Calculated properties

crystal; symmetry; case; measured; theory; remark; result
titanium monosilicide (TiSi); Cmmm, no. 65; at a pressure of 2.5 GPa; -; PBEsol; -; "longest distance from Si to its first shell of neighbours 2.773 Å; change in volume -1.683 %"
Mn8CoNiO10; P1; -; -; PBE+U; -; "lattice constant a 3.420 Å; lattice constant b 3.424 Å; lattice constant c 26.80 Å"
La3ReO8; Cmcm, no. 63; uniaxial strain ε = -0.5% along [100]; unstrained La3ReO8 (P21/m): volume 13.90 Å³/atom (diffraction); PBEsol; -; volume 14 Å³/atom
magnesium orthosilicate (Mg2SiO4); P-3m1, no. 164; initial space group C2/m; -; SevenNet-l3i5 (machine-learned potential); -; energy relative to the Pnma structure 215.8 meV/atom
ZrTiSe4; P2/c; -; -; PBEsol; -; "density 5.394 g/cm³; mean distance to the nearest neighbour 2.531 Å; lattice constant a 6.415 Å; lattice constant b 7.296 Å; lattice constant c 6.389 Å; β of the conventional cell 110.5 °"
Cd2SeTe; P3m1, no. 156; -1.5% biaxial strain parallel to (0001); -; mBJ; -; calculated smallest direct gap 1.310 eV
Cr2WMoN4; P3m1, no. 156; -1% biaxial strain parallel to (0001); -; PBE; -; "density of states within about 0.2 eV of the Fermi level 0.553 states/eV per atom; energy relative to the unstrained cell 4.264 meV/atom; mean in-plane stress, positive in tension -7.352 GPa"
HgZnS2; P3m1, no. 156; -; -; PBEsol; -; volume 22 Å³/atom
BiSb3Se2Te4; Imm2, no. 44; -; -; r2SCAN; -; "lattice constant a 4.243 Å; lattice constant b 6.393 Å; lattice constant c 22.61 Å; density 6.728 g/cm³; mean distance to the nearest neighbour 3.003 Å; shortest distance from Se to its first shell of neighbours 2.981 Å"
Mo2SSe3; P-6m2, no. 187; -; -; GFN1-xTB (tight binding); doubtful: it relaxed to a cell whose proportions differ from the given one's by over 8%; volume 20 Å³/atom
SrGeCO; R3m, no. 160; -; -; PBE; doubtful: it includes the strain energy of another functional's geometry; formation energy 0.2 eV/atom
Cu2InGaS4; I-4, no. 82; -1.5% biaxial strain parallel to (001); -; PBE; -; "hole mass (harmonic mean over directions) 0.219 m_e; energy relative to the unstrained cell 2.454 meV/atom; mean in-plane stress, positive in tension -1.229 GPa"
LuMnHg2; P4/mmm, no. 123; -1% biaxial strain parallel to (100); -; PBEsol; -; magnetic moment 0.0 μB/atom
CuAgCl2; P-4m2, no. 115; at a pressure of 1 GPa; -; GFN1-xTB (tight binding); "doubtful: it relaxed to a cell whose proportions differ from the given one's by over 8%; without LO-TO splitting"; highest zone-center phonon 247 cm-1
Hf2ZrSiO8; Pmm2, no. 25; -; -; PBEsol; -; calculated band gap 1.8 eV
InGaSe2; P63mc, no. 186; -; -; r²SCAN+rVV10; without LO-TO splitting; highest zone-center phonon 270 cm-1